We ran GGA-PBE on ZrPtSi in Pnma (+3.6% shear strain between [001] and [010]) and found that its strain energy per atom is 7.394 meV per atom and its shear stress component is 3.971 GPa.
We ran GGA-PBE on NbO in Pm-3m, no. 221 (-2% biaxial strain in the (001) plane) and found that its lowest zone-centre optic mode frequency (negative when imaginary) is 131.1 cm-1.
As measured, NiAl (Pm-3m) has a shear modulus of 71.5 GPa (B2, 298 K), a Young's modulus of 183.1 GPa (ultrasonic pulse-echo), a C11 of 212 GPa (B2, single crystal, 298 K) and a C12 of 143.2 GPa (single crystal). We ran r²SCAN on B2 NiAl and found that its N(E) within ~0.2 eV of EF is 0.400 states/eV per atom, its mean Fermi speed is 7.555 10⁵ m/s, its G_VRH is 84.19 GPa, its Hill-averaged Young's modulus is 219.2 GPa, its c11 is 239.4 GPa and its c12 is 157.1 GPa.
When SbNbH8 in C2/m, no. 12 is calculated with PBE+D3(BJ), the average first-shell bond length around the H site is 1.710 Å.
When NbW2 in Fmmm, no. 69 (+2.4% biaxial strain in the (001) plane) is calculated with LAK, the N(E) within ~0.2 eV of EF is 0.460 states/eV per atom and the mean Fermi speed is 7.152 10⁵ m/s.
When YSc6InN8 in Pmm2, no. 25 (+1.5% biaxial strain in the (001) plane, other dimensions held) is calculated with GGA-PBE, the average nearest-neighbour interatomic distance is 2.277 Å, the shortest Sc–neighbor distance in the first coordination shell is 2.237 Å and the distance from Sc to its farthest first-shell neighbor is 2.361 Å.
When Zn3S2Se in I-4m2, no. 119 (-0.5% biaxial strain in the (001) plane) is calculated with GGA-PBEsol, the V/N is 20.1 A^3/atom.
When Pb2HgSTe2 in P3m1, no. 156 is calculated with RPBE, the hole effective mass mh* harmonically averaged over directions is 0.183 m0.
When Al3As2Sb in P3m1, no. 156 (-1.5% uniaxial strain along [1-100]) is calculated with PBE0@PBE, the calculated energy band gap is 1.66 eV.
We ran revPBE on FeTi2CSn in P4/mmm, no. 123 (remark: not the ground state; doubtful: it includes the strain energy of another functional's geometry) and found that its ΔHf is -0.38 eV per atom.
When LiBaAs in P-6m2, no. 187 is calculated with GGA-PBEsol, the calculated energy band gap is 0.52 eV.
We ran PET-MAD-S 1.6 (machine-learned potential) on HfSiC2 in P3m1, no. 156 and found that its V/N is 13.1 A^3/atom.
When YInAl2N4 in P2/m, no. 10 is calculated with GGA-PBEsol, the average distance from the Y site to its 6 nearest neighbors is 2.334 Å.
We ran SevenNet-0 (machine-learned potential) on ordered Mg0.25Cd0.5Zn0.25S in R3m, no. 160 and found that its bulk modulus B is 56 GPa.
When ordered Ga0.25Al0.75S in I-42m, no. 121 is calculated with HSE, the calculated energy band gap is 0.00 eV.
We ran r²SCAN on ordered Si0.5Ge2.5N4 in Pm, no. 6 (-0.75% biaxial strain in the (001) plane) and found that its strain energy per atom is 1.870 meV per atom and its mean in-plane stress σ∥ (positive = tensile) is -3.026 GPa.
We ran GGA-PBEsol on Ti3Si3N8 in R3 and found that its V/N is 11.0 A^3/atom.
When ZnNi3O4 in R-3m (+2% biaxial strain in the (0001) plane) is calculated with GGA-PBE, the largest atomic spin magnetic moment is 1.335 μB.
We ran GGA-PBEsol on LaCo3B4O12 in R32 and found that its unit-cell edge length a is 9.343 Å, its c is 7.323 Å, its D_calc is 4.958 g/cm^3, its average nearest-neighbour interatomic distance is 1.500 Å, its shortest B–neighbor distance in the first coordination shell is 1.361 Å and its distance from B to its farthest first-shell neighbor is 1.405 Å.
When YInV2O8 in I-4 is calculated with MACE-MPA-0 (machine-learned potential), the V/N is 11.9 A^3/atom.
In experiments on unstrained Ni3Pb2S2 (R-3m), the volume is 17.51 Å³/atom (diffraction). We ran r²SCAN on Ni3Pb2S2 in R-3m (+2% biaxial strain in the (0001) plane) and found that its V/N is 18.2 A^3/atom.
We ran GGA-PBEsol on FeCo3Ni in Cm, no. 8 (-0.75% biaxial strain in the (001) plane) and found that its distance from Co to its farthest first-shell neighbor is 2.494 Å and its out-of-plane strain ε⊥ for the (001) orientation is 0.772 %.
When ordered InSe0.75S0.25 in P3m1, no. 156 is calculated with PBE+D3(BJ), the hole effective mass mh* harmonically averaged over directions is 0.159 m0.
In experiments on Si0.5Ge0.5 (alloy, amorphous), the optical gap is 1.45 eV (film, hydrogenated a-Si,Ge:H, about 50 at.% Ge, glow discharge, Tauc plot). When ordered Si0.5Ge0.5 in P-3m1, no. 164 (+1.2% biaxial strain in the (0001) plane) is calculated with GW (G0W0@PBE) (remark: doubtful: the step to a band edge, which was taken from another method's bands, may not hold here), the calculated energy band gap is 0.66 eV.
When HfZr4Ti3Si8 in Pm (+0.75% biaxial strain in the (001) plane) is calculated with PET-MAD-S 1.6 (machine-learned potential), the strain energy per atom is 1.661 meV per atom and the mean in-plane stress σ∥ (positive = tensile) is 2.121 GPa.
When FeCo (Pm-3m) is measured, the volume is 11.66 Å³/atom (diffraction). When B2 FeCo is calculated with GGA-PBEsol, the V/N is 11.1 A^3/atom.
We ran MACE-MPA-0 (machine-learned potential) on MgSnN2 in P3m1, no. 156 (on the lattice of MgGeN2) and found that its bulk modulus B is 246 GPa.
When ordered CuGa0.5Al0.5O2 in C2/m, no. 12 (-1% biaxial strain in the (001) plane) is calculated with GGA-PBE, the distance from Ga to its farthest first-shell neighbor is 2.020 Å.
We ran r²SCAN on α-Ge3N4 and found that its calculated minimum direct energy gap is 2.830 eV.
When CrGa4 in Im-3m, no. 229 is calculated with MACE-MPA-0 (machine-learned potential), the ΔHf is -0.09 eV per atom.
We ran PBE+D3(BJ) on WSSe in P-3m1 and found that its G_VRH is 46.58 GPa, its Hill-averaged Young's modulus is 111.6 GPa, its c11 is 226.2 GPa, its c12 is 43.98 GPa and its c13 is 11.96 GPa.
Experiment gives ScAlO3 (perovskite, Pnma) a shear modulus of 140 GPa (isotropic aggregate value). We ran MACE-MPA-0+D3(BJ) (machine-learned potential) on ScAlO3 in R3c, no. 161 and found that its G_VRH is 105.2 GPa, its Hill-averaged Young's modulus is 264.9 GPa, its c11 is 378.4 GPa, its c12 is 166.2 GPa, its c13 is 95.04 GPa and its c33 is 243.6 GPa.